{"formula": "corundum-type Ti2O3", "expt.": "volume = 10.44 Å³/atom (diffraction)", "xc": "BLYP", "volume [Å³/atom]": 11}
{"formula": "orthorhombic W3GeSi5", "sg": "Imm2, orthorhombic", "xc": "SevenNet-0 (machine-learned potential)", "volume [Å³/atom]": 14}
{"formula": "cubic Ca2SnZrO6", "sg": "Fm-3m, cubic", "xc": "MACE-MPA-0 (machine-learned potential)", "volume [Å³/atom]": 14}
{"formula": "tetragonal Ba2HfZrO6", "sg": "P4/mmm, tetragonal", "xc": "PET-MAD-S 1.6 (machine-learned potential)", "volume [Å³/atom]": 15}
{"formula": "monoclinic InGa3P3As", "sg": "Cm, monoclinic", "xc": "GFN1-xTB (tight binding)", "volume [Å³/atom]": 23}
{"formula": "1T-PtSe2", "case": "-0.75% (0001) biaxial strain", "expt.": "unstrained PtSe2 (P-3m1): volume = 20.18 Å³/atom (diffraction)", "xc": "optB88-vdW", "remark": "doubtful: it relaxed to a cell whose proportions differ from the given one's by over 8%", "volume [Å³/atom]": 22}
{"formula": "In2AlN3", "sg": "P3m1", "xc": "DFT-PBE", "volume [Å³/atom]": 14}
{"formula": "8H-ZnS", "sg": "P63mc", "case": "-2% biaxial strain in the (0001) plane", "expt.": "unstrained ZnS (8-layer polytype, P63mc): volume = 19.71 Å³/atom (diffraction)", "xc": "DFT-PBEsol", "volume [Å³/atom]": 19}
{"formula": "Ni4GeSi3", "sg": "Pm", "case": "+1% biaxial strain in the (001) plane", "xc": "GFN1-xTB (tight binding)", "remark": "doubtful: it relaxed to a cell whose proportions differ from the given one's by over 8%", "volume [Å³/atom]": 14}
{"formula": "tetragonal Bi2O3", "sg": "P4_2/mcm, tetragonal", "expt.": "Bi2O3 (P-421c): volume = 16.91 Å³/atom (diffraction)", "xc": "DFT (LDA)", "volume [Å³/atom]": 17}
{"formula": "orthorhombic ZrSi2O6", "sg": "C222, orthorhombic", "case": "external pressure of 3 GPa", "xc": "rigid-ion Morse (force field)", "volume [Å³/atom]": 17}
{"formula": "trigonal VS2", "sg": "P-3m1, trigonal", "xc": "rev-vdW-DF2", "volume [Å³/atom]": 17}
{"formula": "YLuAl2O6", "sg": "P-3m1", "case": "+2% biaxial strain in the (10-10) plane", "xc": "MACE-MPA-0 (machine-learned potential)", "volume [Å³/atom]": 12}
{"formula": "rhombohedral B4AlNAs4", "sg": "R3m, rhombohedral", "xc": "DFT-r2SCAN", "volume [Å³/atom]": 13}
{"formula": "rhombohedral GeSe", "expt.": "GeSe (Pnma): volume = 22.57 Å³/atom (diffraction)", "xc": "DFT-PBE", "volume [Å³/atom]": 24}
{"formula": "Ca2SnSb", "sg": "Amm2", "xc": "DFT (LDA)", "volume [Å³/atom]": 28}
{"formula": "orthorhombic P", "sg": "Cmce, orthorhombic", "case": "+0.5% (010) biaxial strain", "expt.": "unstrained P (Cmce): volume = 19.03 Å³/atom (293 K, diffraction)", "xc": "DFT (LDA)", "volume [Å³/atom]": 17}
{"formula": "orthorhombic Zn3SSeTe", "sg": "Imm2, orthorhombic", "xc": "DFT-PBE", "volume [Å³/atom]": 24}
{"formula": "KNaHI", "sg": "P4mm", "xc": "revPBE", "volume [Å³/atom]": 35}
{"formula": "orthorhombic AlB5N6", "sg": "Amm2, orthorhombic", "xc": "GFN1-xTB (tight binding)", "remark": "doubtful: it relaxed to a cell whose proportions differ from the given one's by over 8%", "volume [Å³/atom]": 11}
{"formula": "rhombohedral AuCrO2", "sg": "R-3m, rhombohedral", "xc": "rSCAN", "remark": "not the ground state", "volume [Å³/atom]": 12}
{"formula": "HfVSSe3", "sg": "P3m1", "case": "+0.5% uniaxial strain along [1-100]", "xc": "PBE+D3(BJ)", "volume [Å³/atom]": 21}
{"formula": "orthorhombic KBiHf2O6", "sg": "Pmm2, orthorhombic", "xc": "MACE-MPA-0 (machine-learned potential)", "volume [Å³/atom]": 15}
{"formula": "orthorhombic BAlNSb", "sg": "Pmc2_1, orthorhombic", "xc": "DFT-PBE", "volume [Å³/atom]": 18}